First-principles data

r2SCAN run on Cs4(N3)3Br (space group Im-3, No. 204) finished: formation energy = -0.5 eV/atom
r2SCAN run on Mg3NiPt2Sn3 (space group P-62m, No. 189) finished: formation energy = -0.5 eV/atom
PBEsol run on TiO2 (space group C2/m, No. 12) finished: formation energy = -3.1 eV/atom; vs expt.: TiO2 (orthorhombic): formation enthalpy = -912 kJ/mol (293 K)
r2SCAN run on HfN (space group P6_3/mmc, No. 194) finished: formation energy = -1.6 eV/atom; vs expt.: HfN (B1, Fm-3m): formation enthalpy = -88.2 kcal/mol (298 K)
HSE06 run on Cu3SbS4 (space group P-43m, No. 215) finished: formation energy = -0.1 eV/atom; vs expt.: Cu3SbS4 (I-42m): formation enthalpy = -248 kJ/mol (powder, 298 K, EMF)
r2SCAN run on Mo3P5 (space group P-6m2, No. 187) finished: formation energy = -0.6 eV/atom
r2SCAN+rVV10 run on SbB5As4O20 (space group C2, No. 5) finished: formation energy = -1.8 eV/atom
r2SCAN run on KTl (space group Cmce, No. 64) finished: formation energy = -0.2 eV/atom; vs expt.: formation enthalpy = -13.5 kcal/mol (298 K)
r2SCAN run on NaNbO2(OH)2 (space group Pc, No. 7) finished: formation energy = -2.0 eV/atom
r2SCAN+rVV10 run on BaMgHF3 (space group Cmc2_1, No. 36) finished: formation energy = -3.2 eV/atom
r2SCAN+rVV10 run on La6Ge3I5 (space group C2/m) finished: formation energy = -1.4 eV/atom
r2SCAN run on Tl4CaF6 (space group R-3c, No. 167) finished: formation energy = -2.4 eV/atom
r2SCAN run on TaO(AsO4) (space group P2_1/c, No. 14) finished: formation energy = -2.2 eV/atom
r2SCAN run on Ba2Sr2Ti3GeO12 (space group Pn-3m, No. 224) finished: formation energy = -3.2 eV/atom
r2SCAN run on KSn3SbTe5 (space group Cm, No. 8) finished: formation energy = -0.4 eV/atom
optB86b-vdW run on LaPtP (space group P63/mmc) finished: formation energy = -1.4 eV/atom
r2SCAN+rVV10 run on ZrBrCl (space group R3m, No. 160) finished: formation energy = -1.8 eV/atom
r2SCAN run on CaTaO2N (space group Pmc2_1, No. 26) finished: formation energy = -2.7 eV/atom
PBE run on alpha-NbPt3 finished: formation energy = -0.7 eV/atom
r2SCAN+rVV10 run on Li4In2H (space group Cmmm, No. 65) finished: formation energy = -0.3 eV/atom
rev-vdW-DF2 run on YBi2O4Br (space group P4/mmm, No. 123) finished: formation energy = -2.1 eV/atom
r2SCAN run on CsThCuAu3 (space group P3m1) finished: formation energy = -0.4 eV/atom
r2SCAN run on LaOF (space group F-43m) finished: formation energy = -4.1 eV/atom; vs expt.: LaOF (R-3m): formation enthalpy = -1211 kJ/mol (powder, 298 K, oxide melt drop solution calorimetry)
r2SCAN run on Zr2NbCN2 (space group I4/mmm, No. 139) finished: formation energy = -1.5 eV/atom